Computed values

- Hf3InTi in Imm2, No. 44: DFT (PBEsol) (remark: without LO-TO splitting) highest-frequency Γ mode without LO–TO splitting 211 cm-1
- Ga2PdPtTi2 in P-6m2, No. 187, under 8 GPa pressure: DFT (PBEsol) lattice parameter a 4.325 Å, lattice parameter c 5.264 Å, density 10.45 g/cc, nearest-neighbor distance averaged over all atoms 2.540 Å, smallest first-neighbour distance of titanium 2.625 Å, largest Ti–ligand distance in the first coordination shell 2.824 Å
- Pb4SSe3 in P4/mmm, No. 123: DFT (r2SCAN) calculated E_g (direct) 0.610 eV
- LaC3O6H3 in R3m, No. 160: vdW-DF-C09 cell volume per atom 10.4 Å³ per atom
- Se4TiZr in P2/m, No. 10, -1.5% isotropic strain within the (100) plane: HSE06+D3(BJ) calculated energy band gap 0.00 eV
- CuAu-ordered CuInS2 in P-4m2, No. 115, +1% isotropic strain within the (001) plane: DFT (LDA) (remark: without LO-TO splitting) highest-frequency Γ mode without LO–TO splitting 314 cm-1 [lab value: unstrained CuInS2 (I-42d): highest zone-centre phonon = 328 cm⁻¹ (infrared spectroscopy)]
- GeMo2Si3 in Pmm2, No. 25, at the lattice parameters of Ti2GeSi3: DFT (r2SCAN) nearest-neighbor distance averaged over all atoms 2.639 Å, average distance from the Mo site to its 12 nearest neighbors 2.743 Å
- Mg3ZnO4 in P4/mmm, -1.5% uniaxial strain along [100]: hybrid DFT (HSE06) calculated energy band gap 4.50 eV
- perovskite AlCTi3: PBEsol+DMFT largest paramagnetic-state d-shell local moment at long times 0.124 Bohr magnetons, maximum short-time (τ = 0) d-shell moment 1.601 Bohr magnetons, quasiparticle mass renormalisation 1.184
- CaIr2Zr2 in I4/mmm, No. 139, -1.5% isotropic strain within the (001) plane: DFT (PBEsol) (remark: without LO-TO splitting) highest-frequency Γ mode without LO–TO splitting 248 cm-1
- As2In5NP2 in R3m, No. 160, -0.8% isotropic strain within the (0001) plane: DFT (PBEsol) (remark: without LO-TO splitting) highest-frequency Γ mode without LO–TO splitting 498 cm-1
- CSi in Imm2, No. 44, (100) plane strained biaxially by +1.6%, remaining dimensions unchanged: DFT (r2SCAN) nearest-neighbor distance averaged over all atoms 1.787 Å, smallest first-neighbour distance of silicon 1.907 Å, largest Si–ligand distance in the first coordination shell 1.950 Å